When orthorhombic tin(II) sulfide (SnS) [Imm2, orthorhombic] is calculated with optB88-vdW, the volume is 26 Å^3/atom. As measured, SnS (Pnma) has a volume of 24.19 Å³/atom (diffraction).
We ran r2SCAN meta-GGA on monoclinic CuSb [P21/m, monoclinic] (under an applied pressure of 8 GPa) and found that its volume is 17 Å^3/atom.
We ran GGA-PBEsol on monoclinic In3SiCP2N [Pm, monoclinic] and found that its volume is 18 Å^3/atom.
When tetragonal Hf4Pd2AgAu5 [I4mm, tetragonal] (ordered, space group I4mm, 50% unlike pairs) is calculated with MACE-MPA-0 (machine-learned potential), the volume is 18 Å^3/atom.
We ran r2SCAN meta-GGA on B2 TiNi [Pm-3m] and found that its volume is 13 Å^3/atom. Measurements on TiNi (P21/m) find a volume of 13.70 Å³/atom (diffraction).
When tetragonal Au2CuPbS4 [I-42m, tetragonal] is calculated with HSE06 hybrid DFT, the volume is 23 Å^3/atom.
We ran GGA-PBEsol on orthorhombic Fe2MnNi4 [Imm2, orthorhombic] (remark: doubtful) and found that its volume is 11 Å^3/atom.
We ran PET-OMAD-S+D3(BJ) (machine-learned potential) on C12H14N4O6Zn [P-1] (at 2 GPa) and found that its volume is 8 Å^3/atom. In experiments on C12H14N4O6Zn (P-1) at ambient pressure, the volume is 9.92 Å³/atom (293 K, diffraction).
We ran HSE06 hybrid DFT on cubic BaTaO3 [Pm-3m, cubic] and found that its volume is 14 Å^3/atom.
When cubic lanthanum hexaboride (LaB6) [Pm-3m, cubic] is calculated with r2SCAN meta-GGA, the volume is 10 Å^3/atom. Experimentally, LaB6 (Pm-3m) has a volume of 10.26 Å³/atom (diffraction).
We ran rVV10 on SnH3BrClF [Pnma] and found that its volume is 20 Å^3/atom.
When orthorhombic La3Cu [Pnma, orthorhombic] (biaxial ε∥ = +1.5%, (001) plane) is calculated with r2SCAN meta-GGA, the volume is 32 Å^3/atom.
We ran PET-MAD-S 1.6 (machine-learned potential) on tetragonal Rb2GeH5F [I4mm, tetragonal] and found that its volume is 16 Å^3/atom.
We ran GGA-PBEsol on trigonal Zr6Ge2N [P-31m, trigonal] and found that its volume is 20 Å^3/atom.
When rhombohedral WPd4 [R-3m, rhombohedral] is calculated with GGA-PBEsol, the volume is 15 Å^3/atom.
We ran MACE-MPA-0 (machine-learned potential) on trigonal Hf2CoCu3Al2 [P3m1, trigonal] (uniaxial [11-20] strain of +0.8%) and found that its volume is 15 Å^3/atom.